Simulation summary

r²SCAN predicts that a neutral Vac_C center in TaV2C [Cmcm, No. 63] (C-rich) has an energy of formation of 3.62 eV.

r²SCAN predicts that RbRuS2 [C2/c, No. 15] has a net spin moment of 0.00 μB per atom.

r²SCAN predicts that a (010)-oriented surface of Sr3Ga2As4 [C2/c, No. 15] has a surface energy γ of 0.53 J m⁻².

r²SCAN gives a (201)-oriented surface of HfZr4TiSi4 [P4/m, No. 83] a surface energy γ of 1.96 J m⁻².

r2SCAN+rVV10, against HSE06's band edges gives an O_i center in CdIn4Sb4Se [R3m, No. 160] an acceptor level above the VBM of 0.19 eV and a deepest defect level measured from the nearest band edge of 0.12 eV.

r²SCAN gives Ca3Al8RhO16 [Cm, No. 8] an atomic volume of 10.2 A^3/atom.

PBEsol predicts that LaScSi [I4/mmm] has a mean surface energy of the equilibrium morphology of 1.01 J m⁻², a percentage area of the main crystallographic form in the equilibrium habit of 39 %, an equilibrium morphology flatness of 1.61, an elongation of the Wulff polyhedron of 1, a Wulff shape sphericity Ψ of 0.89 and an E_f of a 5 nm nanoparticle of -0.427 eV/atom.

HSE06 gives Sr2NiWO6 [I4/m] a calculated smallest valence-to-conduction band separation at the same k-point of 4.33 eV. As measured, it has a band gap of 3.17 eV (powder, diffuse reflectance).

r²SCAN gives Er2FeGa8 [P4/mmm, No. 123] an atomic volume of 17.6 A^3/atom.

RPBE gives a (110)-oriented surface of Pd13Te3 [Fd-3m, No. 227] (remark: on the Pd4Te side of (110), with the saddle 0.05 eV below the gas) an Ea(O2(g) dissociative adsorption, RPBE) of 0.00 eV.

HSEsol predicts that Ca7CrSn4Se16 [C2/m, No. 12] has an E_f of -1.30 eV/atom.

HSE06 predicts that Pr2NBrCl2 [Ibam, No. 72] (remark: 4f levels left out) has a calculated VBM–CBM gap of 4.09 eV.

PBEsol predicts that a neutral V_N center in Hf2CuN [Cmcm, No. 63] (N-rich) has an energy of formation of 4.13 eV.

r2SCAN+rVV10 predicts that RhAsPo [P213] has a bulk modulus B of 123 GPa.

RPBE predicts that a (110)-oriented surface of L21 Fe2MnGe (remark: relaxed again into space group I4/mmm) has a RPBE-calculated nitrogen adsorption energy ΔE_N* of -0.92 eV.

r²SCAN gives the (110) surface of Sc3Ir5Si2 [P4/mbm] a work function Φ of 3.48 eV.